Calculated properties

| Compound | Space group | Case | Functional | Remark | Result | experiment |
|---|---|---|---|---|---|---|
| 1T-TiSe2 | P-3m1 | - | Meep, on r2SCAN+rVV10 | - | wire-grid extinction ratio at 365 nm 25.7 dB; wire-grid transmittance at 365 nm 67 % | - |
| Ni4TiGeO8 | F-43m | - | Slack's formula on r2SCAN+U's elastic constants | - | lattice thermal conductivity at 300 K by Slack's formula 7.0 W/(m K) | - |
| Mg2PdIn | F-43m | (110) surface | r²SCAN | - | work function 3.93 eV | - |
| LiGeTe2 | P-1 | - | r²SCAN | - | bulk modulus 19 GPa | - |
| KSr(CO3)F | P-6m2 | - | HSE06 | - | theoretical band gap 5.91 eV | optical gap = 6.36 eV (single crystal, UV transmission cut-off wavelength) |
| Y2BeO4 | Pnma | - | an optimally tuned hybrid with spin-orbit coupling | - | theoretical band gap 6.79 eV | - |
| Hg2SnSiAs4 | I-4 | - | r²SCAN | - | bulk modulus 60 GPa | - |
| CuPt-ordered Ga2AsP | R3m | - | perturbation theory (r2SCAN) | - | electronic permittivity, as AMSET was given it 10.2 | - |
| ZrTi2O | Cmmm | - | r2SCAN with the coupling to phonons | - | Sommerfeld coefficient γ in r2SCAN 6.90 mJ/(mol K²) | - |
| Mo3MnB4 | Pm | - | r²SCAN | - | density 7.99 g/cm³; energy above competing phases 31 meV/atom; cohesive energy 6.09 eV/atom; states at Fermi level 0.35 per eV per atom | - |
| Sc6IrZnO | F-43m | - | r²SCAN | - | formation energy -0.97 eV per atom | - |
| CaVO2 | R-3m | - | Boltzmann equation in r2SCAN+U | without scattering by spins | ratio of the best direction's lattice thermal conductivity to the worst's at 300 K by the Boltzmann equation in r2SCAN+U 1.23; lattice thermal conductivity in its worst direction at 300 K by the Boltzmann equation in r2SCAN+U 26.99 W/(m K); mean lattice thermal conductivity in r2SCAN+U at 300 K 31.1 W/(m K) | - |
| Hf3Ti2Al3(01-18) surface | R-3m | - | r²SCAN | - | surface energy 1.84 J/m² | - |
| Ca2FeAlPO3 | P4/nmm | - | a symmetry test for piezoelectricity | - | largest coupling of a longitudinal thickness vibration 0.0 %; largest longitudinal piezoelectric strain coefficient 0.0 pC/N; size of the longitudinal piezoelectric coefficient d along c 0.0 pC/N; largest longitudinal piezoelectric stress coefficient 0.00 C/m²; largest transverse coefficient e31,f of a clamped film 0.00 C/m²; largest longitudinal piezoelectric voltage coefficient 0.0 mV m/N | - |
| ScPdSi | Pnma | - | r²SCAN | - | net magnetic moment 0.00 μB per atom | - |
| trigonal BaSi2 | P-3m1 | - | linear response in PBEsol | - | electron-phonon coupling λ 0.40 | - |